LDA predicts that Y<sub>3</sub>AgAl<sub>5</sub> (P-62m) has a ΔE<sub>f</sub> of -0.54 eV/atom. PBEsol predicts that AuCuSi (F-43m) has an elastic Debye temperature θ<sub>D</sub> of 236.0 K. r²SCAN+rVV10 predicts that MgNi<sub>2</sub>B<sub>2</sub> (I4/mmm) has a ΔE<sub>f</sub> of -0.26 eV/atom. HSE06 predicts that zinc blende BAs (+1.5% [001] uniaxial strain) (remark: without LO-TO splitting) has a highest-frequency Γ mode without LO–TO splitting of 711 1/cm. Measurements on unstrained BAs (zinc blende, F-43m) find a highest zone-centre phonon of 697.7 cm⁻¹ (single crystal, Raman spectroscopy). rVV10 predicts that Sb2S2Se (R-3m) (at 4.5 GPa) (remark: without LO-TO splitting) has a highest-frequency Γ mode without LO–TO splitting of 280 1/cm. PBEsol gives SnHgS<sub>2</sub> (R3m) a ΔE<sub>f</sub> of -0.24 eV/atom. PET-MAD-S 1.6 (machine-learned potential) predicts that AgHg<sub>2</sub>GaSe<sub>2</sub>S<sub>2</sub> (Cm) (remark: without LO-TO splitting) has a highest-frequency Γ mode without LO–TO splitting of 332 1/cm. HSE06 predicts that Ir5Pt (Cmmm) (+2% biaxial strain in the (001) plane, other dimensions held) has a softest optical mode frequency at q = 0 (negative if unstable) of 93.36 1/cm. MACE-MPA-0 (machine-learned potential) gives Cd<sub>2</sub>Sn<sub>4</sub>Se<sub>5</sub>Te (P3m1) a mean atomic volume of 27.2 Å^3/atom. N12-SX gives LiMgPtSb (F-43m) a calculated band gap E<sub>g</sub> of 0.00 eV. LDA predicts that Sr3CaF8 (I4/mmm) has a calculated lowest direct band-gap energy E<sub>dir</sub> of 6.547 eV. rVV10 gives Sn<sub>2</sub>Ge<sub>2</sub>SSe<sub>3</sub> (Pm) a mean atomic volume of 26.2 Å^3/atom. PBEsol predicts that CaHgF<sub>4</sub> (P4/mmm) has a mean atomic volume of 13.8 Å^3/atom. PBEsol predicts that 2H-CuAlO<sub>2</sub> (P6<sub>3</sub>/mmc) (-3% [1-100] uniaxial strain) (remark: without LO-TO splitting) has a highest-frequency Γ mode without LO–TO splitting of 853 1/cm. Experiment gives unstrained CuAlO2 (rhombohedral delafossite, R-3m) a highest zone-centre phonon of 767.2 cm⁻¹ (Raman spectroscopy). r2SCAN gives NaAgF<sub>6</sub> (R-3) (+1% [1-100] uniaxial strain) an E<sub>strain</sub> of 0.056 meV per atom and a uniaxial stress (+ tensile, − compressive) of 0.137 GPa. GFN1-xTB (tight binding) predicts that Ga<sub>2</sub>AlAs<sub>3</sub> (C222) (remark: without LO-TO splitting) has a highest-frequency Γ mode without LO–TO splitting of 332 1/cm.